Rb2TaCl6 (Fm-3m)
functional: DFT (PBE)
mean atomic volume: 30.5 Å³/atom

Ag2Cu3InSn2 (Pm), at p = 4.5 GPa
functional: r2SCAN meta-GGA
mean atomic volume: 17.2 Å³/atom

Ge2SiC (P-6m2)
functional: GFN1-xTB (tight binding)
mean atomic volume: 25.2 Å³/atom

SiO2 (P6222), +2% equibiaxial strain in (11-20)
functional: non-SCC DFTB (tight binding)
mean atomic volume: 13.3 Å³/atom
measured: unstrained SiO2 (P6222): volume 13.23 Å³/atom (diffraction)

TaVMoSi6 (P2)
functional: DFT (PBE)
mean atomic volume: 13.7 Å³/atom

hexagonal-diamond Ge (P63/mmc), +2.4% uniaxial strain along [11-20]
functional: DFT (PBE)
mean atomic volume: 24.5 Å³/atom
measured: unstrained Ge (Fd-3m): volume 22.63 Å³/atom (298 K, diffraction)

ordered Ge0.625Si0.375 (Pm)
functional: r2SCAN meta-GGA
mean atomic volume: 21.7 Å³/atom

ordered Na0.5Li0.5TaO3 (R32)
functional: MACE-MPA-0 (machine-learned potential)
mean atomic volume: 11.6 Å³/atom

Mn3TeO6 (R-3), -1% equibiaxial strain in (0001)
functional: DFT (PBE)
remark: not the ground state
mean atomic volume: 12.4 Å³/atom
measured: unstrained Mn3TeO6 (R-3): volume 12.11 Å³/atom (293 K, diffraction)

HfCoGa (P-62m), -3% equibiaxial strain in (10-10)
functional: optB88-vdW
mean atomic volume: 14.7 Å³/atom

fcc Co, ferromagnetic
functional: DFT (PBEsol)
mean atomic volume: 10.4 Å³/atom
measured: Co (Fm-3m): volume 11.13 Å³/atom (291 K, diffraction)

ordered Zr0.5Ti0.5Si (P21/m)
functional: MACE-MPA-0 (machine-learned potential)
mean atomic volume: 16.3 Å³/atom